{"formula": "V(110) coating on AlF3(11−20)", "xc": "r²SCAN+rVV10", "remark": "this method failed a lab check: a work of adhesion's change between two substrates", "interfacial work of separation [J m⁻²]": 0.980, "effective work of adhesion min(W_sep, 2γ_metal) [J m⁻²]": 0.975, "contact angle (CA) [°]": 132}
{"formula": "P42/mnm MgF2(101) on P-31m SrSb2O6(11-20)", "xc": "r²SCAN+rVV10", "interfacial work of separation [J m⁻²]": 0.986, "shortest interfacial contact distance [angstrom]": 2.04, "interfacial dipole energy [eV]": 0.852}
{"formula": "film of P6/mmm ScB2(10-11) on F-43m ZnS(110)", "xc": "r²SCAN+rVV10 with HSE06 band edges", "remark": "this method failed a lab check: a barrier's change between two metals on one substrate", "electron barrier height [eV]": 1.22, "hole barrier height [eV]": 2.19}
{"formula": "Ti2AlN", "sg": "P63/mmc", "xc": "r2SCAN", "shear modulus μ [GPa]": 130, "Young's modulus [GPa]": 311, "measured": "shear modulus = 112 GPa (ultrasonic pulse echo), Young's modulus = 235 GPa (ceramic, approximate; hot pressed at 1300 C, about 96% Ti2AlN with minor Ti3Al, TiN, Ti3AlN, ultrasonic)"}
{"formula": "P63/mmc K3Sb(0001) on Pm-3m KMnF3(111)", "xc": "r²SCAN+rVV10 with HSE06 band edges", "VBO (K3Sb relative to KMnF3) [eV]": 2.46, "CBO (K3Sb relative to KMnF3) [eV]": -1.74}
{"formula": "Fm-3m ThO2(110)/F-43m ZnS(110) interface", "xc": "r²SCAN+rVV10", "interfacial work of separation [J m⁻²]": 1.30, "shortest interfacial contact distance [angstrom]": 1.99, "interfacial dipole energy [eV]": -3.08}
{"formula": "Ga2AsSb(110)–Ru interface", "xc": "r²SCAN with HSE06 band edges", "remark": "this method failed a lab check: a barrier's change between two contacts on one III–V crystal; this method failed a lab check: a barrier's change between two nitrides or other such compounds on Si or Ge", "electron barrier height [eV]": -0.0449, "hole barrier height [eV]": 0.457}
{"formula": "4H-SiC covered by a-Ba2Ta2O7", "xc": "r²SCAN with hybrid band edges", "remark": "a learned potential made the glass; this method failed a lab check: barrier for electrons", "electron tunneling barrier [eV]": 0.400}
{"formula": "Fm-3m SrF2(110)/P42/mnm SnO2(110) interface, coincidence cell 2", "xc": "r²SCAN+rVV10", "interfacial work of separation [J m⁻²]": 1.05, "shortest interfacial contact distance [angstrom]": 2.02, "interfacial dipole energy [eV]": -2.52}
{"formula": "1L-WSi2N4 contacted by Mg(10-10)", "xc": "r²SCAN+rVV10 with HSE06 band edges", "remark": "this method failed a lab check: a barrier's change between two contacts, against spectra", "electron barrier height [eV]": 0.440, "hole barrier height [eV]": 2.25}
{"formula": "film of P-31m Ta2N(11-2-1) on P42/mnm SnO2(101)", "xc": "r²SCAN+rVV10 with HSE06 band edges", "remark": "this method failed a lab check: a barrier's change between two metals on one substrate", "electron barrier height [eV]": -0.237, "hole barrier height [eV]": 3.09}
{"formula": "I41/amd YSi2(001)/F-43m ZnSe(100) interface", "xc": "r²SCAN+rVV10", "remark": "this method failed a lab check: work of separation", "interfacial work of separation [J m⁻²]": 1.43}